First-principles data

Task: estimate the r²SCAN result for orthorhombic BaCaZnO₃ [#63].
Answer: volume 15.8 Å³ per atom

Q: What does r2SCAN+U give for monoclinic NaMn(CO₃)(PO₄) [#4]?
A: The volume is 12.8 Å³ per atom.

Q: What does r²SCAN give for orthorhombic MgPdAl₃ [#62]?
A: The volume is 17.6 Å³ per atom.

Q: What does r²SCAN give for rhombohedral Sr₃Rh₂P [#167]?
A: The volume is 26.8 Å³ per atom.

Task: estimate the r²SCAN result for tetragonal Rh₃Ir [#123].
Answer: volume 13.8 Å³ per atom

As measured, TlSbSe2 (Cmmm) has a volume of 28.21 Å³/atom (diffraction).
Task: estimate the r2SCAN+rVV10 result for monoclinic TlSbSe₂ [#11].
Answer: volume 28.0 Å³ per atom

Q: What does r²SCAN give for NaCu2CmF8 [I422]?
A: The volume is 12.9 Å³ per atom.

Q: What does r²SCAN give for orthorhombic DyCrB₄ [#55]?
A: The volume is 9.8 Å³ per atom.

Task: estimate the r²SCAN result for tetragonal Y₂Ni₃Ga₄Al [#115].
Answer: volume 16.6 Å³ per atom

Task: estimate the r²SCAN result for tetragonal Cs₂KTbF₆ [#87].
Answer: volume 21.1 Å³ per atom

Q: What does r2SCAN+rVV10 give for trigonal RbTlMgBr₆ [#149]?
A: The volume is 35.1 Å³ per atom.

Q: What does r²SCAN give for orthorhombic Pd₄GeAs [#62]?
A: The volume is 15.3 Å³ per atom.

Task: estimate the r²SCAN result for tetragonal Y₅P₄S [#87].
Answer: volume 22.6 Å³ per atom

Q: What does r²SCAN give for hexagonal Sr₂La₃Si₇ [#189]?
A: The volume is 25.0 Å³ per atom.

Q: What does r²SCAN give for triclinic SrGa [#2]?
A: The volume is 29.4 Å³ per atom.

Q: What does r²SCAN give for trigonal LiVTeO₆ [#163]?
A: The volume is 11.4 Å³ per atom.

Q: What does r²SCAN give for BaSrSiO4 [P21/m]?
A: The volume is 15.9 Å³ per atom.

Task: estimate the r2SCAN+U result for rhombohedral Tl₂HgNpBr₆ [#146].
Answer: volume 42.6 Å³ per atom

Task: estimate the r²SCAN result for monoclinic CoIr₂Te₆ [#12].
Answer: volume 23.6 Å³ per atom

Task: estimate the r²SCAN result for tetragonal YPd₅Ga₂ [#139].
Answer: volume 15.8 Å³ per atom

In the lab, Na2VO(P2O7) (P21/c) shows a volume of 12.26 Å³/atom (diffraction).
Task: estimate the r2SCAN+U result for fresnoite-type Na₂VO(P₂O₇).
Answer: volume 12.8 Å³ per atom

Q: What does r²SCAN give for monoclinic Ni₄GeB [#15]?
A: The volume is 10.3 Å³ per atom.

Q: What does r2SCAN+rVV10 give for Pd2Se3 [Pmmn]?
A: The volume is 23.7 Å³ per atom.

Task: estimate the r2SCAN+U result for monoclinic Ba₂CuZnCr₂F₁₄ [#15].
Answer: volume 13.0 Å³ per atom